DFT results

Formula  Space group  Case  lab value  Functional  Remark  Result
ordered In0.25Ga0.75S  -  two-dimensional crystal  -  DFT (LDA)  doubtful  ionization potential 6.32 eV
Sr2TiSnO6 (100) surface  I4/m, #87  slab thickness = 11.2 Å  -  HSEsol  -  ionization potential 7.44 eV
ordered Cd0.5Zn0.5S  P-4m2, #115  neutral S self-interstitial (S_i), 32-atom supercell, elemental reference states  -  DFT-PBEsol  -  defect formation energy 1.52 eV
Mn2Fe3  C2/m  (100) surface, 10.4 Å film  -  MEAM (force field)  -  surface energy per unit area 1.94 J m-2
RuIr (11-20) surface  R-3m, #166  slab thickness = 6.7 Å  -  rev-vdW-DF2  -  theoretical energy gap 0.00 eV
ZnSe (110) surface  -  slab thickness = 6.1 Å  electron affinity = 4.12 eV ((110) face, photoemission ionisation energy minus band gap)  DFT-PBE  -  electron affinity 3.79 eV
HfTa2C3  P2/m, #10  Nb-for-Ta substitution (Nb_Ta) (site 2 of 3), Nb doping level: 12.5%  -  DFT-r2SCAN  -  lattice parameter a 5.532 Å; lattice parameter b 3.197 Å; lattice parameter c 7.820 Å; mean dopant–neighbour distance over the 6 closest atoms 2.272 Å; atomic volume change ΔΩ/Ω0 0.114 %
LiAg2  P-3m1  (0001) surface, 20.4 Å film  -  DFT-PBE  -  workfunction 3.97 eV
SnGeSSe  Pm, #6  -  -  HSE06@PBE  -  theoretical lowest direct band-gap energy E_dir 1.591 eV
Cu3Sn  -  thin film exposing the (0001) face, around 9 Å in thickness  -  PW91  -  workfunction 4.47 eV
ordered PtSe1.5Te0.5  P3m1, #156  -  -  rev-vdW-DF2  -  average DOS within approximately ±0.4 eV of the Fermi level 0.339 states/eV per atom
Pd2Si  Pnma, #62  Cd-for-Pd substitution (Cd_Pd) (4-fold site), 1/16 substitution  -  DFT-r2SCAN  -  average DOS within approximately ±0.4 eV of the Fermi level 0.227 states/eV per atom